Simulation summary

In4HfO8 in #12 by MACE-MPA-0 (machine-learned potential) => volume 15.2 Å3/atom
Sr2ThCu2S5 in #12 by HISS+SOC => effective mass of electrons 0.55 m_e
Cs2RbGaF6 in R-3 by PBEsol => elastic stiffness constant C33 49.22 GPa, elastic stiffness constant C44 21.24 GPa, Hill-averaged Poisson ratio 0.334, longitudinal acoustic velocity (polycrystalline average) 3.448 km/s, shear sound speed (polycrystalline) 1.722 km/s, Debye temperature from elastic constants 215.6 K
GaAl2BN4 in #121 by PET-OMAD-S (machine-learned potential) => lowest ω_opt(Γ) (< 0 if imaginary) 268.4 cm-1, orientation-averaged phonon thermal conductivity at 300 K 66.26 W/(m·K), κ_L perpendicular to c at 300 K 70.74 W/(m·K), phonon thermal conductivity along the c-axis at 300 K 57.31 W/(m·K), mean κ_lat of the monoisotopic crystal at T = 300 K 69.05 W/(m·K)
AuZn3 in #221, at the lattice parameters of AuNi3 by HSE06 => computed band gap 0.00 eV [expt.: unstrained AuZn3 (primitive cubic, Pm-3n): band gap 0 eV (a metal, no gap)]
MgCdSeTe in R3m, at 1 GPa by r2SCAN => volume 30.1 Å3/atom
K2TiNbO6 in #225 by MACE-MPA-0 (machine-learned potential) => longitudinal acoustic velocity (polycrystalline average) 8.139 km/s, shear sound speed (polycrystalline) 4.602 km/s, Debye temperature from elastic constants 649.4 K
Ba6ZrSe8 in #225 by LDA (remark: doubtful: it includes the strain energy of another functional's geometry) => E_f -1.90 eV per atom
D022 TaAl3 in I4/mmm, +2% biaxial strain in the (001) plane, other dimensions held by HISS+SOC (remark: without LO-TO splitting) => highest optical phonon frequency at Γ 344 cm-1
AgIn2 in #225 by PET-OMAD-S (machine-learned potential) => volume 23.4 Å3/atom [expt.: AgIn2 (I4/mcm): volume 22.17 Å³/atom (diffraction)]
Li2HgBr4 in #121, under an applied pressure of 0.5 GPa by PBEsol => volume 27.3 Å3/atom
SrMg2AsSb in P3m1, on the lattice of CaMg2AsSb by r²SCANh => computed band gap 1.70 eV